DFT results

1. cadmoselite (cadmium(II) selenide), (10-10) facet, slab thickness = 14.9 Å: WC electron affinity 4.6 eV; vs measured: CdSe (hexagonal, P63mc): electron affinity 4.95 eV
2. γ-TeO2 [P212121], (001) surface, 17.6 Å film: WC electron affinity 4.0 eV
3. wolframite-type indium orthotantalate, (001) facet, slab thickness = 7.8 Å: GGA-PBE electron affinity 4.1 eV
4. BaClBr [P4/nmm], (100) facet, slab thickness = 12.3 Å: GGA-PBEsol electron affinity 2.9 eV
5. ordered In0.5Ga0.5N [Cm], (010) facet, slab thickness = 5.0 Å: LDA electron affinity 5.1 eV
6. KO3Br [R3m], (11-20) facet, slab thickness = 11.8 Å: r²SCAN electron affinity 2.2 eV
7. ordered Hf0.5Zr0.5O2 [P2_1/c], (001) facet, slab thickness = 5.4 Å: GGA-PBEsol electron affinity 3.2 eV
8. HgNa2O2 [I4/mmm], (110) facet, slab thickness = 9.8 Å: vdW-DF-cx electron affinity 2.6 eV
9. Ta2O5 [Cmmm], (010) surface, 6.6 Å film: GGA-PBE electron affinity 3.7 eV; vs measured: Ta2O5 (phase not stated): electron affinity 3.3 eV
10. ordered AlSe0.5S0.5 [Pmn2_1], (100) facet, slab thickness = 7.5 Å: GGA-PBE electron affinity 4.4 eV
11. wurtzite aluminium arsenide, (11-20) facet, slab thickness = 4.0 Å: GGA-PBE electron affinity 3.7 eV; vs measured: AlAs (zincblende, F-43m): electron affinity 3.5 eV (298 K)
12. monoclinic Y2O3 [C2/m], (100) surface, 18.2 Å film: GGA-PBEsol electron affinity 1.6 eV; vs measured: Y2O3 (Ia-3): electron affinity 1.84 eV
13. karrooite (magnesium dititanate), (001) facet, slab thickness = 15.0 Å: GGA-PBEsol electron affinity 3.9 eV
14. Ga3P2As [Imm2], (010) facet, slab thickness = 5.9 Å: RPBE electron affinity 4.7 eV
15. rutile tin(IV) oxide [P4_2/mnm], (001) facet, slab thickness = 6.4 Å: GGA-PBEsol electron affinity 6.1 eV; vs measured: SnO2 (P42/mnm): electron affinity 4.3 eV
16. Sr2PH [P3m1], (11-20) facet, slab thickness = 4.4 Å: GGA-PBEsol electron affinity 1.8 eV
17. ordered In0.5Ga0.5Se, V_Se× center (next to 1 Ga and 2 In) in a sheet, 48-atom host supercell: LDA (remark: doubtful) electron affinity 4.1 eV
18. skippenite (Bi2Se2Te) [R-3m], sheet, 2 layers: HSE06@PBE electron affinity 4.6 eV
19. Bi2Sb2Se3TeS2 [Pm], nanosheet, 2L: LDA (remark: doubtful) electron affinity 5.3 eV
20. wurtzite AlP [P63mc], (10-10) surface, 10.0 Å film: GGA-PBEsol electron affinity 4.0 eV
21. CuPt-ordered Ga0.5Al0.5As [R3m], (11-20) facet, slab thickness = 4.0 Å: revPBE+D3(BJ) electron affinity 3.4 eV
22. monoclinic indium(II) selenide, nanosheet, 1 monolayer: LDA electron affinity 3.9 eV; vs measured: InSe (layered, R3m): electron affinity 4.45 eV (few layers)
23. Mg3P2 (trimagnesium diphosphide) [P-3m1], (11-20) facet, slab thickness = 6.2 Å: GGA-PBE electron affinity 3.9 eV
24. CuP2 (copper diphosphide) [P2_1/c], (001) facet, slab thickness = 13.9 Å: GGA-PBE electron affinity 5.1 eV